Benchmark for C18H18Bi2Br6S4 (P-1)

Volume: calculated: r2SCAN+rVV10 14.51 Å³/atom | experiment: 14.86 Å³/atom (100 K, diffraction)